Calculated properties

Within DFT (PBEsol), trigonal Hf2 Li1 N3 in P-3m1 (remark: without LO-TO splitting) is found to have a top zone-centre optical mode of 646 1/cm.

Within DFT (PBEsol), MgCd2S3 in P3m1 is found to have a mean atomic volume of 24.0 Å^3/atom.

tetragonal As2 Bi1 Ga4 P1 in I-4 was studied in DFT (PBEsol) (remark: without LO-TO splitting), where its top zone-centre optical mode equals 325 1/cm.

trigonal Al1 As3 Ga3 N1 in P3m1 was studied in DFT-LDA (remark: doubtful: it includes the strain energy of another functional's geometry), where its formation energy per atom equals -0.20 eV/atom.

Experiment gives unstrained Ge (Fd-3m) a volume of 22.63 Å³/atom (298 K, diffraction). Within GFN1-xTB (tight binding), lonsdaleite Ge (+1% uniaxial deformation along [1-100]) is found to have a mean atomic volume of 24.5 Å^3/atom.

trigonal Ni2 Sn3 in P-3m1 was studied in vdW-DF2, where its computed band gap equals 0.00 eV.

orthorhombic Si6 Ta1 W2 in Fmmm was studied in LDA (VWN), where its computed band gap equals 0.00 eV.

orthorhombic Cl7 Rb1 Sc2 in Cmmm ((001) biaxial strain, ε = +3%) was studied in DD-PBE0, where its computed lowest direct band-gap energy E_dir equals 5.041 eV.